Mn$_{2}$GeSe$_{4}$ [I$\bar{4}$2m], -1.6% uniaxial strain along [001] by PBEsol+DMFT → computed electronic band gap 1.2 eV
Al$_{3}$Cu$_{4}$ [I4/mmm], -1% uniaxial strain along [001] by PBEsol → computed electronic band gap 0.0 eV; vs experiment: unstrained Al3Cu4 (monoclinic): band gap = 0 eV (metallic, no gap)
V2CrS4Se2 [P3m1], +2.25% biaxial strain in the (0001) plane by rev-vdW-DF2 → computed electronic band gap 0.0 eV
Ga3PAs2 [I-4m2] by GW (G0W0@r²SCAN) → computed electronic band gap 2.0 eV
alpha-Sr$_{2}$VO$_{4}$ [I4/mmm], +1.5% biaxial strain in the (001) plane by HSE06 → computed electronic band gap 0.0 eV; vs experiment: Sr2VO4 (I4/mmm): band gap = 0.2 eV (film, optical conductivity)
alpha-AgSbS2 [C2/c] by PBEsol+D3 → computed electronic band gap 1.3 eV; vs experiment: band gap = 1.7 eV (miargyrite)
Mg$_{4}$Au$_{3}$Sn [R$\bar{3}$m] by HSE06 → computed electronic band gap 0.0 eV
CaCuTe$_{2}$ [P4/mmm] by WC → computed electronic band gap 0.0 eV
MnGa4 [Im-3m], +3% shear strain between [110] and [001] by v2-sregTM (remark: not the ground state) → computed electronic band gap 0.0 eV; vs experiment: unstrained MnGa4 (Im-3m): band gap = 0 eV (a metal, no gap)
Ir$_{6}$NiRu [Cmmm], +2.4% biaxial strain in the (001) plane by PBEsol → computed electronic band gap 0.0 eV
Pb$_{2}$VO$_{4}$ [I4/mmm], on the lattice of Ba2VO4 by PBEsol+SOC → computed electronic band gap 0.0 eV
LiZrPd2 [P63/mmc] by HSE06 → computed electronic band gap 0.0 eV
FeNi5As [P4/mmm] by LDA → computed electronic band gap 0.0 eV
aluminum orthoarsenate (AlAsO$_{4}$) [Cmcm] by BLYP → computed electronic band gap 3.3 eV
diiron silicide (Fe$_{2}$Si) [P$\bar{3}$m1], spins ferromagnetic by LDA → computed electronic band gap 0.0 eV
Ti$_{6}$Ga$_{2}$C [P4/mmm] by BEEF-vdW → computed electronic band gap 0.0 eV
Ca$_{2}$Ga$_{2}$O$_{5}$ [Ima2], +2% biaxial strain in the (001) plane by GW (G0W0@HSE06) → computed electronic band gap 4.4 eV
Hf$_{2}$TiS$_{4}$Se$_{2}$ [Cm], +0.5% biaxial strain in the (001) plane by HSE06+D3 → computed electronic band gap 1.1 eV
calcium indium oxide (CaIn$_{2}$O$_{4}$) [Fd$\bar{3}$m] by HSE06 → computed electronic band gap 3.6 eV; vs experiment: CaIn2O4 (orthorhombic, Pnma): band gap = 3.88 eV (powder, diffuse reflectance)
MgSnO$_{2}$ [Pmmn] by HSE06@PBE → computed electronic band gap 2.4 eV
Cu3VSSe3 [R3m] by HSE12s → computed electronic band gap 1.9 eV
BaSrCd4O6 [C2/m], on the lattice of BaSrCa4O6 by HSE06 → computed electronic band gap 2.1 eV
Ni$_{3}$Ga [I4/mmm], +1.5% uniaxial strain along [110] by LDA → computed electronic band gap 0.0 eV; vs experiment: unstrained Ni3Ga (Cu3Au type, Pm-3m): band gap = 0 eV (a metal, no gap)
Sr$_{2}$Ca$_{2}$MgCdP$_{4}$ [Cm], +2% uniaxial strain along [100] by PBEsol+D3 → computed electronic band gap 1.1 eV
In$_{3}$TiSn$_{2}$O$_{6}$ [C2/c] by HSE06 → computed electronic band gap 0.0 eV
Mg$_{2}$Ge$_{5}$ZnO$_{8}$ [P4mm], at 2 GPa by HSE06 → computed electronic band gap 1.4 eV
CoPtNi$_{2}$Si$_{4}$ [I4mm], I4mm order with 20% unlike pairs by HSE06 → computed electronic band gap 0.0 eV
gamma-Si3N4 [Fd-3m], +0.8% uniaxial strain along [110] by HSE06 → computed electronic band gap 4.7 eV; vs experiment: unstrained Si3N4 (cubic spinel, Fd-3m): band gap = 4.8 eV (powder, soft X-ray absorption and emission spectroscopy)
Y$_{3}$CuO [P4/mbm] by HSE06 → computed electronic band gap 0.0 eV
SrPdPt$_{2}$O$_{6}$ [Cmmm] by HSE06 → computed electronic band gap 1.6 eV
Mg2WN3 [C2/c] by SG4 → computed electronic band gap 0.0 eV
Bi$_{2}$InS$_{4}$I [C2/m] by r²SCAN50 → computed electronic band gap 4.3 eV